hybrid DFT (HSE06) gives Zn₂HfO₄ (zinc hafnium oxide) (C2/m, #12) a computed smallest valence-to-conduction band separation at the same k-point of 4.55 eV, a computed SOC-corrected band gap of 4.53 eV, a density of 6.86 g cm⁻³ and a formation energy with respect to competing phases of 56 meV per atom.

hybrid DFT (HSE06) gives AgZn₂BO₄ (I4̄2m, #121) a p-type Fermi surface complexity factor calculated with the HSE06 hybrid functional of 3.4, a smallest principal hole effective mass (HSE06) of 1.06 m_e, a HSE06-calculated hole mass mh along the highest-mass direction of 5.90 m_e, a minimum vertical separation between the two highest valence bands near the VBM (HSE06) of 1.13 eV, an assured hole Fermi surface complexity factor (HSE06) of 3.4 and an assured m*_DOS,h (HSE06) of 3.27 m_e.

r2SCAN+rVV10 gives HfSe₂S (P1̄, #2) an average volume per atom of 22 Å³/atom.

r2SCAN, with independent particles predicts that krutaite (CuSe₂) has a k_film(193 nm) of 2.15 and an optical constant n of the film at a wavelength of 193 nm of 2.43.

DFT (r2SCAN) predicts that the Li-Th-Ir compound LiThIr₄ (F4̄3m, #216) (remark: the magnetic order is undecided) has a highest magnetic moment on any atom of 0.13 μB, a μ0M of 0.06 T, an unsigned degree of spin polarisation at EF of 25 % and an energetic preference for ferromagnetism over the lowest-lying alternative ordering of 1 meV per magnetic atom.

DFT (r2SCAN) predicts that the (111) double perovskite Ca₂AlNbO₆ surface has a surface energy σ of 1.5 J m⁻².

HSEsol gives Al₂GeTe (P4̄m2, #115) a net magnetic moment μ of 0.0 μ_B/atom.

HSE06 with spin-orbit coupling where it matters, at 300 K gives Rb₂P₃ (rubidium phosphide) (Fmmm, #69) a HSE06 hole DOS mass of 0.83 m_e.

r2SCAN+rVV10 predicts that CuIn5Te8 (P-42m) has a density of 5.76 g cm⁻³, a formation energy with respect to competing phases of 7 meV per atom and a cohesive energy (E_coh) of 3.07 eV/atom.

DFT (r2SCAN) gives KNaO (potassium sodium oxide) (P4/nmm, #129) (temperature: 300, carriers: electrons, doping: 19) an electron mobility μe at 300 K along the second-highest-mobility axis (AMSET) of 25 cm²/(V s), a fraction of electron scattering due to polar phonons in the pure crystal at 300 K of 99 %, an inverse electron lifetime due to polar phonons in the impurity-free crystal at 300 K of 177.0 per ps, an AMSET carrier mobility at an n-type doping level of 10¹⁹ cm⁻³ and T = 300 K of 52 cm²/(V s), an n-type electrical conductivity from AMSET at a carrier density of 10¹⁹ cm⁻³ and T = 300 K of 84 S/cm and an AMSET-calculated best-axis power factor (PF) at 300 K, maximized over electron concentration of 2.8 μW/(cm K²).

DFT (r2SCAN) predicts that LiNpSb2 (P4/nmm) has a highest magnetic moment on any atom of 3.84 μB, a μ0M of 0.00 T, an unsigned degree of spin polarisation at EF of 0.00 % and an energetic preference for ferromagnetism over the lowest-lying alternative ordering of -160 meV per magnetic atom.

r2SCAN+U gives ZnMnTi₂O₆ (zinc manganese titanium oxide) (R3, #146) (remark: without scattering by spins) a lattice thermal conductivity along the a axis at 300 K from the Boltzmann transport equation with r2SCAN+U of 6.26 W/m·K, a b-axis κL at 300 K from the phonon BTE with r2SCAN+U of 6.26 W/m·K, a κph ∥ c (300 K, BTE, r2SCAN with Hubbard U) of 5.05 W/m·K, a lattice thermal conductivity along the most conductive direction at 300 K (BTE, r2SCAN+U) of 6.26 W/m·K and a directionally averaged isotopically pure lattice thermal conductivity κ_lat at 300 K from the Boltzmann transport equation with r²SCAN+U of 5.89 W/m·K.

DFT (r2SCAN) predicts that BiAl(BO₃)₂ (R3̄, #148) (temperature: 300) has a highest directional κL at 300 K (r2SCAN) of 8.84 W/m·K, a direction-averaged phonon thermal conductivity of the isotopically pure crystal at 300 K from the Boltzmann transport equation with r2SCAN of 8.12 W/m·K, a r2SCAN BTE 4ph share of heat-carrying phonon scattering at T = 300 K of 7.0 %, a phonon mean free path at which the normalized cumulative κL reaches 0.5 (BTE with r2SCAN, T = 300 K) of 33.9 nm, a r2SCAN-BTE κl ∥ a at 300 K of 8.84 W/m·K and a b-axis lattice thermal conductivity at 300 K from the Boltzmann transport equation with r2SCAN of 8.84 W/m·K.

Boltzmann equation in r2SCAN+U predicts that Li4UO5 (I4/m) has an average phonon linewidth-to-frequency ratio at 300 K from the Boltzmann transport equation with r2SCAN+U of 11.62 %.

DFT (r2SCAN) predicts that B2 ZrZn has an average volume per atom of 18 Å³/atom. In experiments on ZrZn (Pm-3m), the volume is 18.56 Å³/atom (diffraction).

r2SCAN+U with independent particles and r2SCAN+U's gap, at long wavelengths gives Rb₄V₂O₇ (rubidium vanadium oxide) (C2/m, #12) (gap: own, wavelength: 589, thickness: 300) an index of refraction n(λ → ∞) at the independent-particle level of 1.83 and an independent-particle birefringence Δn in the long-wavelength limit of 0.112.